Calculated properties

orthorhombic HfTiIr intermetallic (Imma) was studied in GAM, where its cell volume per atom equals 17 Å³/atom. Within PET-OMat-S (machine-learned potential), monoclinic ordered CoSi0.5Ge0.5 (Pm) (4/4 SL) is found to have a cell volume per atom of 13 Å³/atom. Within r2SCAN+rVV10, MnNiSeS (Pmm2) (1 + 1 superlattice) is found to have a cell volume per atom of 17 Å³/atom. orthorhombic LaZr2Si (lanthanum zirconium silicide) (Cmcm) was studied in PET-MAD-S 1.6 (machine-learned potential), where its cell volume per atom equals 25 Å³/atom. Within r2SCAN, YHf2C3 (P-3m1) is found to have a cell volume per atom of 14 Å³/atom. In the lab, HfPdSi (Pnma) shows a volume of 16.05 Å³/atom (diffraction). Within PBEsol, orthorhombic HfPdSi (hafnium palladium silicide) (Pnma) is found to have a cell volume per atom of 16 Å³/atom. Within PET-OMAD-S (machine-learned potential), monoclinic ordered Mg0.5Zn0.25Cd0.25S0.25Se0.75 (Cm) (1/1 SL) is found to have a cell volume per atom of 25 Å³/atom. Within r2SCAN, tetragonal Fe4Pt6CoNi intermetallic (P4/mmm) (2/2 SL) is found to have a cell volume per atom of 14 Å³/atom.